DFT results

Formula, Space group, System, Theory, Result, measured
WMoO4, -, "Ru substituting for Mo in a sheet, 1 in 6", r2SCAN meta-GGA, electron affinity (EA) 6.04 eV, -
MoSSe, "P3m1, #156", -, HSE06 hybrid DFT, computed bandgap 0.80 eV, "MoSSe (P3m1): optical gap = 1.78 eV (film, 1 layer, 0 K, photoluminescence of the neutral exciton)"